Simulation summary

Task: estimate the HSE result for W substituting for Lu (site 2 of 2) in Lu2SiO5 (P21/c) (1 in 8) (remark: doubtful: two programs disagree under PBEsol).
Answer: largest atomic spin magnetic moment 1.715 μB

Task: estimate the BLYP+U result for Tl3FeCl5 (Fmmm).
Answer: largest atomic spin magnetic moment 3.628 μB

Task: estimate the GGA-PBEsol result for a slab cut parallel to the (11-20) plane of Ho2CF2 (about 7 Å thick, with erbium in place of the outermost holmium).
Answer: largest atomic spin magnetic moment 3.782 μB

Task: estimate the HSE result for chromium antimony trisulfide (Pnma).
Answer: largest atomic spin magnetic moment 2.976 μB
Measurements on it find an ordered moment of 2.37 μB (for Cr, neutron powder diffraction).

Task: estimate the HISS result for a (100) slab of AgCuF3 (Pnma) (d_slab = 8.3 Å).
Answer: largest atomic spin magnetic moment 0.866 μB

Task: estimate the HISS result for a two-dimensional crystal of HfZrVS6 (P312) (thickness 1 layer) (remark: doubtful: the cells may be in different spin or electronic states, so their differences needn't come from the stated change).
Answer: largest atomic spin magnetic moment 1.090 μB

Q: What does r2SCAN+rVV10 give for cesium nickel trifluoride (R3m)?
A: The largest atomic spin magnetic moment is 1.738 μB.
Experimentally, CsNiF3 (P63/mmc) has an ordered moment of 2.26 μB (for Ni, neutron diffraction).

Q: What does GGA-PBEsol give for Mo substituting for Cu in delafossite CuGaO2 (R-3m) (14.3% Mo) (remark: doubtful: the result may have an error that comes from the set-up or the analysis)?
A: The largest atomic spin magnetic moment is 2.217 μB.

Task: estimate the GGA-PBEsol result for O substituting for F (6-fold site) in Rb3NiF7 (P4/mbm) (1 in 28) (remark: doubtful: two programs disagree under PBEsol).
Answer: largest atomic spin magnetic moment 1.237 μB

Task: estimate the SOGGA result for a two-dimensional crystal of Ca2MnI6 (P-31m) (thickness of 2 layers).
Answer: largest atomic spin magnetic moment 4.374 μB

Q: What does HISS give for MgV4S8 (F-43m)?
A: The largest atomic spin magnetic moment is 1.635 μB.

Q: What does DFT-LDA give for a sheet of NdBr3 (Cmcm) (1 layer)?
A: The largest atomic spin magnetic moment is 3.389 μB.